- Cu2MgS4Si (space group I-42m, No. 121), +2.25% biaxial strain in the (001) plane, other dimensions held: PET-OMat-S (machine-learned potential) strain energy per atom 9.871 meV atom⁻¹, mean in-plane normal stress in the tension-positive convention 3.523 GPa
- monoclinic Mo2O8Zr (space group C2/c, No. 15): r2SCAN meta-GGA lattice parameter a 11.48 angstrom, b-axis lattice constant 7.919 angstrom, cell length c 7.481 angstrom, density ρ 4.749 g cm⁻³, mean NN distance 1.828 angstrom, lattice parameter β (conventional cell) 122.3 ° [lab value: a = 11.424, b = 7.93, c = 7.461 Å (single crystal, 293 K, single-crystal X-ray diffraction, on the paper's own axes), density = 4.771 g/cm³ (monoclinic, powder, X-ray density, X-ray diffraction)]
- K2PbSTe (space group P21/m): DFT (PBEsol) bulk elastic modulus 14 GPa
- CdSe7Zn6 (space group R3m, No. 160): DFT (PBEsol) elastic Debye temperature θ_D 255.8 K
- Ba3GeO5 (space group P-43m, No. 215): BLYP Voigt–Reuss–Hill shear modulus 21.56 GPa, Hill-averaged Young's modulus 58.26 GPa, stiffness matrix element C11 86.16 GPa, stiffness matrix element C12 54.69 GPa, stiffness matrix element C44 26.63 GPa
- 1T-Se2Sn (space group P-3m1, No. 164), +4.5% uniaxial strain along [11-20]: PET-OMat-S+D3(BJ) (machine-learned potential) (remark: doubtful: it relaxed to a cell whose proportions differ from the given one's by over 8%) strain energy per atom 9.322 meV atom⁻¹, uniaxial stress σ (positive in tension) 2.741 GPa
- CuInO8W2 (space group C2/c, No. 15): r2SCAN+D3(BJ)-ATM mean atomic volume 11.5 A^3/atom [lab value: volume = 11.68 Å³/atom (diffraction)]
- MgPtScZn (space group P4mm, No. 99): DFT (PBEsol) density of electronic states g(E) within roughly 0.2 eV on either side of the Fermi level 0.519 states/eV per atom, Voigt–Reuss–Hill shear modulus 36.67 GPa, Hill-averaged Young's modulus 96.20 GPa, stiffness matrix element C11 107.8 GPa, stiffness matrix element C12 81.22 GPa, stiffness matrix element C13 72.10 GPa
- AsB4NP2 (space group Cm, No. 8): GFN1-xTB (tight binding) (remark: without LO-TO splitting) highest-frequency Γ mode without LO–TO splitting 865 cm-1
- Hf2ZrGa3 (space group Cmmm): r2SCAN meta-GGA lattice parameter a 4.246 angstrom, b-axis lattice constant 12.77 angstrom, cell length c 4.040 angstrom, density ρ 9.966 g cm⁻³, mean NN distance 2.919 angstrom, shortest Zr–neighbor distance in the first coordination shell 2.930 angstrom
- As4CdGe2Mg (space group I-4, No. 82): DFT-LDA (remark: doubtful: it includes the strain energy of another functional's geometry) ΔE_f -0.14 eV atom⁻¹
- CuFPSr (space group P4/nmm, No. 129): DFT (PBEsol) bulk elastic modulus 75 GPa
- Cl2F4Rb2Ti (space group C2/m, No. 12): r2SCAN meta-GGA (remark: doubtful) hole effective mass m_h* harmonically averaged over directions 4.896 m_e
- CdPt3 (space group P4/mmm, No. 123): HSE06 hybrid DFT stiffness matrix element C13 179.2 GPa, stiffness matrix element C33 282.4 GPa, stiffness matrix element C44 73.32 GPa, Hill-averaged Poisson ratio 0.363, longitudinal wave speed c_L in a polycrystal 4.016 km/s, v_t (polycrystal) 1.860 km/s
- CGe2Sn (space group R3m, No. 160), at 2 GPa: vdW-DF-cx density of electronic states g(E) within roughly 0.2 eV on either side of the Fermi level 0.088 states/eV per atom
- CaGa2S2Te2 (space group C2, No. 5): r2SCAN meta-GGA (remark: doubtful: a label or description may not fit the structure that was computed) mean distance d_avg of the 4 nearest atoms from the Ca site 3.004 angstrom
- K2Se4TaTl (space group I-42m, No. 121): B3PW91 mean atomic volume 33.6 A^3/atom
- BiPbSbZn (space group Cc, No. 9): vdW-DF-C09 density of electronic states g(E) within roughly 0.4 eV on either side of the Fermi level 0.229 states/eV per atom
- Sn2S3Se (space group P-1), +1.6% biaxial strain in the (100) plane: r2SCAN+D3(BJ) mean atomic volume 24.7 A^3/atom
- GeSi3 (space group R-3m, No. 166): MACE-MPA-0 (machine-learned potential) mean atomic volume 21.1 A^3/atom
- BiSSbTe2 (space group P2/m, No. 10): HSE06+D3(BJ) ΔE_f -0.28 eV atom⁻¹
- Hg2STe2Zn (space group Cm, No. 8): Stillinger-Weber (force field) bulk elastic modulus 54 GPa
- AlCdCuS3 (space group Cm, No. 8), +2% biaxial strain in the (001) plane, other dimensions held: HSE06 hybrid DFT mean NN distance 2.327 angstrom, shortest Cd–neighbor distance in the first coordination shell 2.538 angstrom, longest Cd–X distance (X = first-shell neighbor) 2.619 angstrom
- Br3HgITi2 (space group Cm, No. 8): r2SCAN meta-GGA maximum zone-centre phonon frequency ω_max of the modelled cell 312.2 cm-1, ΔE_mix vs. C2/m Ti2HgBr4 and C2/m Ti2HgI4 5.487 meV atom⁻¹
- InO3Sb (space group Pna2_1, No. 33): vdW-DF-cx (remark: doubtful: it includes the strain energy of another functional's geometry) ΔE_f -1.44 eV atom⁻¹
- RbAlSi (space group P-6m2), on the lattice of CsAlSi: r2SCAN meta-GGA lowest optical-branch frequency at the BZ center (negative for an imaginary mode) 64.70 cm-1
- RhY3Zn2 (space group P4/mmm, No. 123): BEEF-vdW lowest optical-branch frequency at the BZ center (negative for an imaginary mode) 64.86 cm-1
- Br2Cl2Cs2Pt (space group Pmm2, No. 25), -3% biaxial strain in the (001) plane: r2SCAN meta-GGA mean atomic volume 38.3 A^3/atom
- Ag4Sc3Y (space group Im-3m, No. 229): DFT (PBEsol) density ρ 6.705 g cm⁻³, mean NN distance 2.976 angstrom, lattice parameter a 6.872 angstrom, average distance between Y and its 8 nearest neighbours 2.976 angstrom, average distance between Sc and its 8 nearest neighbours 2.976 angstrom
- Cu2Ga2S3Se (space group Cm, No. 8): r2SCAN+rVV10 mean atomic volume 18.4 A^3/atom
- LaS2 (space group C2/m): HSE12 computed smallest direct gap 3.716 eV
- NaLi2As (space group R3m): HSE06 hybrid DFT conduction-band effective mass 0.17 m_e